{"compound": "CrS2", "space_group": "I-42d", "method": "PBE", "total magnetic moment per atom [Bohr magnetons per atom]": 0.64}
{"compound": "ordered Ge0.75Si0.25", "space_group": "R3m", "system": "substitutional antimony on the silicon site (Sb_{Si}), 1-in-7 replacement", "method": "vdW-DF-cx", "remark": "doubtful: it includes the strain energy of another functional's geometry", "energy of substitution [eV]": 0.75}
{"compound": "(1 1 0)-oriented cadmium oxide surface", "space_group": "F-43m", "system": "thickness t = 10.9 Å", "method": "PBE", "E_vac − E_CBM [eV]": 5.23}
{"compound": "(1 1 0)-oriented zinc-blende ZnO surface", "system": "thickness t = 6.4 Å", "experimental value": "ZnO (wurtzite, P63mc): electron affinity 4.35 eV", "method": "PBEsol+D3", "E_vac − E_CBM [eV]": 4.30}
{"compound": "Cu3Sn", "space_group": "P63/mmc", "experimental value": "Cu3Sn (orthorhombic Cu3Ti type, Pmmn): density 8.9 g/cm³", "method": "r2SCAN", "cell length a [Å]": 5.537, "c-axis lattice parameter [Å]": 4.239, "ρ [g/cm³]": 9.129, "average nearest-neighbor distance ⟨dNN⟩ [Å]": 2.610, "shortest interatomic distance [Å]": 2.572}
{"compound": "CuSnO2", "space_group": "P4mm", "system": "sheet, 1 layer", "method": "LDA", "cleavage energy Ecl [J m-2]": 0.24}
{"compound": "Na3AgSb4Se7S", "space_group": "Cm", "method": "PET-OMat-S (machine-learned potential)", "K0 [GPa]": 19}
{"compound": "HfTa2C3", "space_group": "P2/m", "system": "neutral C vacancy (site 3 of 4), 24-atom cell, from the pure elements", "method": "PBE", "remark": "doubtful: it includes the strain energy of another functional's geometry", "formation enthalpy [eV]": 1.22}
{"compound": "Ga2PSb", "space_group": "P-4m2", "system": "neutral Ga-on-P antisite, 32-atom cell", "method": "PBE", "remark": "doubtful", "total magnetic moment per cell [Bohr magnetons]": 0.295, "max. atomic spin moment ms [Bohr magnetons]": 0.037}
{"compound": "(11-20)-oriented zinc silicon nitride surface", "space_group": "P3m1", "system": "thickness t = 9.1 Å", "method": "PET-OMat-S (machine-learned potential)", "surface energy γ [J m-2]": 0.96}
{"compound": "(1 1 0)-oriented gallium phosphide surface", "system": "thickness t = 11.7 Å", "experimental value": "ionisation energy 5.95 eV ((110) face)", "method": "PBEsol+SOC", "ionization potential [eV]": 5.36}
{"compound": "C49 titanium disilicide", "method": "PBE", "DOS near EF (about ±0.4 eV) [states/eV per atom]": 0.295}